Simulation summary

[GGA-PBE] cadmium zinc sulfide CdZnS2 [#160], uniaxial strain ∥ [0001]: -2.4%, transverse dimensions constant: electron effective mass = 0.15 electron masses
[GGA-PBE] Al4P3As [Amm2]: electron effective mass = 0.31 electron masses
[LAK] Ag5PS4Cl2 [#38]: electron effective mass = 0.27 electron masses
[GGA-PBE] SrTiO3 (strontium titanate) [#99]: electron effective mass = 0.59 electron masses; vs measured: SrTiO3 (Pm-3m): electron mass 1.8 mₑ (roughly, a density-of-states mass, at light doping, below 9 K, from the electronic specific heat, on Nb-doped single crystals)
[r2SCAN+rVV10] strontium hafnium titanium oxide Sr2HfTiO6 [#25], (010) plane strained biaxially by -1.5% (remark: doubtful): electron effective mass = 0.94 electron masses
[GGA-PBEsol] barium silver tin sulfide BaAg2SnS4 [#23], (001) plane strained biaxially by -0.5% (remark: doubtful: the gap is so narrow that the bands may be inverted): electron effective mass = 0.30 electron masses
[DFT-LDA] zirconium titanium oxide ZrTi3O8 [#12], at a pressure of 6 GPa: electron effective mass = 0.82 electron masses
[GGA-PBE] AgSbS2 (silver antimony sulfide) [#160]: electron effective mass = 0.17 electron masses
[GGA-PBEsol] W3MoS4Se4 [#156]: electron effective mass = 0.53 electron masses
[GGA-PBEsol] BaSrTi2O6 (BST50) [#225]: electron effective mass = 0.55 electron masses
[r2SCAN+D3(BJ)] Cd2I3Cl [#166], (0001) plane strained biaxially by +0.8%: electron effective mass = 0.45 electron masses
[GGA-PBE] Rb2FBr [#127]: electron effective mass = 0.42 electron masses
[r2SCAN+D3(BJ)-ATM+SOC] In4Te2SeS [#156]: electron effective mass = 0.09 electron masses
[GGA-PBE] CaH4ZnO4, two-dimensional structure, -0.5% in-plane biaxial strain: electron effective mass = 0.62 electron masses
[DFT-LDA] MgGeN2 (magnesium germanium nitride) [#160]: electron effective mass = 0.14 electron masses
[DFT-LDA] NaBiO3 (sodium bismuthate) [#148], lattice parameters set to NaNbO3 values: electron effective mass = 0.36 electron masses
[rev-vdW-DF2] PbSiS4 [I-4], at 6 GPa (remark: doubtful: the gap is so narrow that the bands may be inverted): electron effective mass = 0.31 electron masses
[GGA-PBEsol] zincblende SiSn: electron effective mass = 0.13 electron masses
[GGA-PBEsol] rhombohedral lithium niobate [#161], under biaxial strain of +3% in the (11-20) plane, other dimensions fixed: electron effective mass = 1.27 electron masses
[GGA-PBEsol] lead magnesium sulfide PbMgS2 [#160], at a pressure of 1.5 GPa: electron effective mass = 0.52 electron masses
[GGA-PBEsol] barium strontium hafnium oxide BaSrHf2O6 [#123]: electron effective mass = 0.46 electron masses
[GGA-PBE] magnesium zirconium titanium oxide Mg2ZrTiO6 [#87]: electron effective mass = 0.35 electron masses
[r²SCAN] Pb2BiNbO6 [Amm2], -2% biaxial strain in the (010) plane: electron effective mass = 0.61 electron masses
[AM05] sodium lithium copper oxide NaLi2CuO2 [#107]: electron effective mass = 1.08 electron masses